monoclinic CsRbHOCl [#8], (010) surface plane, film 12.9 angstroms in thickness / PBEsol / theoretical minimum direct band gap 2.358 eV
monoclinic InAl$_{2}$P$_{3}$ [#9], (010) surface plane, film 11.9 angstroms in thickness / HISS / theoretical minimum direct band gap 2.675 eV
tetragonal LaZnSi [#119], (100) surface plane, film 8.5 angstroms in thickness / LDA (remark: doubtful: the gap is so narrow that the bands may be crossed or inverted) / theoretical minimum direct band gap 0.081 eV
orthorhombic Ca$_{3}$InN$_{3}$ [#63], (001) surface plane, film 5.0 angstroms in thickness / HSE06 / theoretical minimum direct band gap 1.313 eV
monoclinic GaAl$_{4}$P$_{2}$Sb$_{3}$ [#8], (010) surface plane, film 6.2 angstroms in thickness / HSE06 / theoretical minimum direct band gap 0.988 eV
BaPdO3 [P63mc], (10-10) surface, 4.9 Å film / PBEsol / theoretical minimum direct band gap 1.672 eV
orthorhombic BaMgSi [#62], (010) surface plane, film 9.5 angstroms in thickness / HSE06 / theoretical minimum direct band gap 0.530 eV
monoclinic BaSF [#12] / HSE12s / theoretical minimum direct band gap 3.724 eV; vs expt.: band gap 2.7 eV (optical reflectance)
tetragonal Li$_{2}$BrI [#122], (110) surface plane, film 6.4 angstroms in thickness / HSE06 / theoretical minimum direct band gap 5.593 eV
Cs2PbZn2S4 [C2/m], (010) surface, 4.0 Å film / PBEsol / theoretical minimum direct band gap 2.196 eV
orthorhombic BaSn$_{2}$O$_{3}$ [#74], (001) surface plane, film 5.1 angstroms in thickness / optPBE-vdW / theoretical minimum direct band gap 1.264 eV
KCuCl$_{2}$, (11-20)-oriented film, approximately 10 Å thick, indexed in the unit cell of the ordered structure / vdW-DF2 / theoretical minimum direct band gap 2.927 eV
rhombohedral KClF$_{2}$ [#166], (11-20) surface plane, film 6.5 angstroms in thickness / HSE06 / theoretical minimum direct band gap 5.204 eV
monoclinic InAl$_{2}$Sb$_{3}$ [#9], (010) surface plane, film 20.0 angstroms in thickness / HSE06 / theoretical minimum direct band gap 1.472 eV
orthorhombic CsK$_{2}$Br$_{3}$ [#71], (010) surface plane, film 6.9 angstroms in thickness / HSE06 / theoretical minimum direct band gap 5.370 eV
pyrite-type GeN2 [Pa-3], (001) surface, 11.7 Å film / LDA / theoretical minimum direct band gap 1.848 eV
rhombohedral Rb$_{2}$AuCl [#166], (10-10) surface plane, film 8.1 angstroms in thickness / optB88-vdW / theoretical minimum direct band gap 0.953 eV
rhombohedral ZnIn$_{2}$S$_{4}$ (zinc thioindate) [#160] / rev-vdW-DF2 / theoretical minimum direct band gap 0.183 eV; vs expt.: ZnIn2S4 (hexagonal, P63mc): band gap 2.4 eV (powder, UV-vis diffuse reflectance)
monoclinic CaMgTaN$_{3}$ [#11] / HSE06 / theoretical minimum direct band gap 2.029 eV
LuBiO4 [P2/c], (001) surface, 8.1 Å film / HISS / theoretical minimum direct band gap 3.196 eV
orthorhombic Pb$_{4}$CdS$_{5}$ [#71] / HSE12s / theoretical minimum direct band gap 1.178 eV
monoclinic CaTiF$_{6}$ (calcium fluorotitanate) [#12] / HSE06 / theoretical minimum direct band gap 7.134 eV
tetragonal NaAlH$_{4}$ (sodium tetrahydroaluminate) [#88], (101) surface plane, film 4.5 angstroms in thickness / GW (G0W0 from PBEsol) (remark: doubtful) / theoretical minimum direct band gap 8.460 eV
tetragonal NaBaAgSnSe$_{4}$ [#82] / r2SCAN / theoretical minimum direct band gap 1.597 eV